Calculated properties

* MnO3H3 in Cc, double counting: following, kelvin: 600: PBEsol+DMFT at 600 K minimum of the magnetic-ion character at the VBM and at the CBM (DMFT, 0 if gapless or if the gap is set by a wide band) 63 %
* BaAg in Pnma: r2SCAN meta-GGA formation enthalpy -0.27 eV atom⁻¹
* Co4Fe3Si in Im-3m: DFT (PBE) maximum local magnetic moment 2.77 μ_B, magnetization 1.84 T, absolute value of the spin polarization at EF 40 %, FM stabilisation energy against the most favourable competing order 141 meV per magnetic atom
* Bi2SnZr5 in C2/m: DFT (PBE) mass density 8.73 g/cm3, crystal binding energy relative to isolated atoms 5.32 eV atom⁻¹, N(EF) 0.70 per eV per atom
* Pb2O(SeO4) in C2/m: r2SCAN meta-GGA mass density 7.15 g/cm3, energy relative to competing phases -15 meV atom⁻¹, crystal binding energy relative to isolated atoms 3.89 eV atom⁻¹
* BiZnK in P6_3/mmc: HSE06 hybrid DFT calculated bandgap 0.00 eV
* Hf3N4 in R-3, no spin: DFT (PBE) formation enthalpy -1.33 eV atom⁻¹
* Eu4CaN3 in R3m: r2SCAN meta-GGA volume per atom 22.5 Å³/atom
* FePdOCl3 in P21/m: r2SCAN+U+rVV10 mass density 4.01 g/cm3, energy relative to competing phases 22 meV atom⁻¹
* P2OSI6 in P1: HSE06 hybrid DFT calculated Eg^dir 2.14 eV
* TlOH in R-3m: HSE06 hybrid DFT calculated Eg^dir 3.03 eV
* RhUSi in P-62m: r2SCAN meta-GGA formation enthalpy -0.70 eV atom⁻¹
* Mn4KSb3 in P4/mmm, transition: Néel: PBE force theorem force-theorem Weiss temperature -1955 K, magnon bandwidth from the magnetic force theorem 95 meV
* LiI in I-43m: DFT (PBE) volume per atom 41.7 Å³/atom; vs experiment: LiI (Fm-3m): volume = 27.00 Å³/atom (diffraction)
* ThCa2Na2O5 in C2/m: r2SCAN, of the electrons alone index of refraction (n) 1.848, Δn 0.118
* CoF2 in P3_221: r2SCAN+U maximum local magnetic moment 2.55 μ_B, magnetization 0.00 T, FM stabilisation energy against the most favourable competing order -6 meV per magnetic atom; vs experiment: CoF2 (rutile, P42/mnm): ordered moment = 2.57 μB (powder, for Co, neutron diffraction)